Ba2Ir2SO3 (space group Pm, #6) | HSE06 hybrid DFT (remark: doubtful: it includes the strain energy of another functional's geometry) | alloy formation enthalpy from the Cmcm parent compounds BaIrO2 and BaIrS2 80.36 meV atom⁻¹
YPdNiIn, (110)-oriented slab, around 9 angstroms thick, outermost indium swapped out for lead | HISS+SOC | near-Fermi-level density of states (DOS, window half-width ≈ 0.2 eV) 0.446 states/eV per atom
LaFeAl4 (space group Pmma, #51), (001) surface plane, 13.8 Å thick film | AM05 (remark: doubtful: it includes the strain energy of another functional's geometry) | surface energy γ 1.32 J/m²
Fe3GaAl (space group R-3m), (10-11) surface, 8.3 Å film | DFT (PBEsol) | work function φ 4.38 eV
SrMg2Pd (space group Cmcm), neutral Sr vacancy, 32-atom cell, from the pure elements | r2SCAN meta-GGA | E_form 2.19 eV
CsRb2LaF6 (space group C2/m, #12), (010) surface plane, 14.0 Å thick film | DFT (PBEsol) | theoretical energy band gap 5.25 eV
Pb3Sn2S4Se (space group Imm2, #44), V_Sn⁰ (site 2 of 2), periodic cell with 30 atoms | HSE06 hybrid DFT | average outward movement of the atoms coordinating the defect site 0.200 Å | maximum host-atom displacement Δr_max 0.318 Å
RhPt4 (space group R-3m), Ir substituting for Pt (next to 12 Pt), 1 in 28 | PET-MAD-S 1.6 (machine-learned potential) | ΔE_sub 0.29 eV
Zr3Se4Te2, 2D form | r2SCAN meta-GGA | electron affinity 5.01 eV
TiTaSn, (001)-oriented slab, around 7 angstroms thick, outermost tin swapped out for aluminum | HSE06 hybrid DFT | near-Fermi-level density of states (DOS, window half-width ≈ 0.2 eV) 1.074 states/eV per atom
As2Te3, 2D form | r2SCAN meta-GGA | ionization potential (IP) 5.02 eV
BaScAuS3 (space group Cmcm), neutral S vacancy (3-fold site), 36-atom cell | DFT (PBEsol) | theoretical largest energy gap near the Fermi level 1.197 eV | theoretical HOMO-LUMO gap 1.197 eV
Ta3V3Rh2 (space group R32, #155), (10-10) surface plane, 4.0 Å thick film | DFT (PBEsol) | near-Fermi-level density of states (DOS, window half-width ≈ 0.2 eV) 1.169 states/eV per atom
tetragonal perovskite BaTiO3, V_O⁰ (next to 1 Ti), periodic cell with 30 atoms | HSE06 hybrid DFT (remark: doubtful: the moment doesn't fit the electron count, so bands are partly filled on this k-mesh) | theoretical largest energy gap near the Fermi level 3.010 eV | theoretical HOMO-LUMO gap 0.000 eV | total magnetization of the cell 1.499 μ_B | highest spin moment of any atom 0.182 μ_B; vs experiment: undoped BaTiO3 (tetragonal, P4mm): band gap = 3.3 eV
CaLaAuCu (space group F-43m, #216), Au_La⁰, pure-element reservoirs, 32-atom supercell | HSE06 hybrid DFT (remark: doubtful: it includes the strain energy of another functional's geometry) | E_form 1.47 eV
Zr2TaMoC4 (space group P1, #1) | DFT (PBEsol) | near-Fermi-level density of states (DOS, window half-width ≈ 0.4 eV) 0.364 states/eV per atom
cubic CaF2, Ta_Ca, sublattice concentration 1/8 | r2SCAN meta-GGA | theoretical largest energy gap near the Fermi level 6.722 eV | theoretical HOMO-LUMO gap 0.000 eV; vs experiment: undoped CaF2 (Fm-3m): band gap = 12.0 eV (approximate value)
Au3Cu (space group Cmmm, #65) | HISS | average volume per atom 16.1 Å³ per atom; vs experiment: Au3Cu (Pm-3m): volume = 15.76 Å³/atom (diffraction)
GeSi4 (space group I41/amd, #141) | HSE06 hybrid DFT | theoretical largest energy gap near the Fermi level 1.039 eV | theoretical HOMO-LUMO gap 1.039 eV; vs experiment: Si0.8Ge0.2 (alloy, amorphous): optical gap = 1.62 eV (film, hydrogenated (a-Si1-xGex:H), glow discharge)
Ca3Zn2As4 (space group C2/m, #12), (010) surface plane, 6.2 Å thick film | DFT (PBEsol) | theoretical energy band gap 0.00 eV
RbKMg6Cd2P6 (space group Fmm2, #42) | mBEEF | conduction-band effective mass 0.42 m_0
Sc2InN3 (space group P4/nmm, #129), (100) surface plane, 9.6 Å thick film | HSE06 hybrid DFT | theoretical energy band gap 0.85 eV
RbIn4I5 (space group I4/m), (100) surface, 10.9 Å film | HSE06 hybrid DFT | electron affinity 2.45 eV
Pt4AgZn5 (space group P4/mmm, #123), V_Zn⁰ (site 2 of 3), pure-element reservoirs, 40-atom supercell | DFT (PBEsol) | E_form 1.13 eV